When Sc3HfPt4PbBi3 [P-43m] is calculated with r²SCAN, the net magnetization is 0.0 μB per atom.
We ran r²SCAN on Hf4FeC3P2 [P2_1/m] and found that its net magnetization is 0.0 μB per atom.
When YFe3 [R-3m] is calculated with r²SCAN, the net magnetization is 1.6 μB per atom. In experiments on it, the saturation moment per atom is 1.31 μB.
When La2Re3O9 [Imma] is calculated with HSE, the net magnetization is 0.0 μB per atom.
We ran r²SCAN on Ti2Mn3Fe [P6_3/mmc] and found that its net magnetization is 0.0 μB per atom.
When Cd3Cr9S16 [P6_3mc] is calculated with r²SCAN, the net magnetization is 0.0 μB per atom.
When FeRe2N3 [P4/mmm] is calculated with r²SCAN, the net magnetization is 0.0 μB per atom.
We ran HSE on Al4GeO8 [P-4m2] and found that its net magnetization is 0.0 μB per atom.
We ran r2SCAN+rVV10 on Ag4WTe4 [P-1] and found that its net magnetization is 0.0 μB per atom.
When AuAlSi2 [P4/nmm] is calculated with r²SCAN, the net magnetization is 0.0 μB per atom.
We ran r²SCAN on Cu2ZnO4 [Fd-3m] and found that its net magnetization is 0.6 μB per atom.
We ran r²SCAN on Rb5ZnGeBr3 [C2/c] and found that its net magnetization is 0.0 μB per atom.
We ran r2SCAN+U on rutile CoF2 and found that its net magnetization is 0.0 μB per atom.
When GeRuSiO6 [P2_1] is calculated with r²SCAN, the net magnetization is 0.0 μB per atom.
When PtGeO3 [R-3m] is calculated with r²SCAN, the net magnetization is 0.0 μB per atom.
When Sc5C3As [Cmcm] is calculated with r²SCAN, the net magnetization is 0.0 μB per atom.
When Pd7In5 [C2/m] is calculated with r²SCAN, the net magnetization is 0.0 μB per atom.
When Nb2V5Cu3 [P4/mmm] is calculated with r²SCAN, the net magnetization is 0.0 μB per atom.
When Sr2YAlO5 [P4_2/mnm] is calculated with r²SCAN, the net magnetization is 0.0 μB per atom.
When MnWO4(SeO3) [P-3] is calculated with HSE06+D3 (remark: the magnetic order is undecided), the net magnetization is 0.3 μB per atom.
When MgCuZn3 [P1] is calculated with GGA-PBEsol, the net magnetization is 0.0 μB per atom.
We ran r2SCAN+rVV10 on ZrSn2O4 [P4/mmm] and found that its net magnetization is 0.0 μB per atom.
When Sc4ZrN2 [Immm] is calculated with r²SCAN, the net magnetization is 0.0 μB per atom.
When BaCo2NbN3 [P2_1/m] is calculated with HSE (remark: the magnetic order is undecided), the net magnetization is 0.6 μB per atom.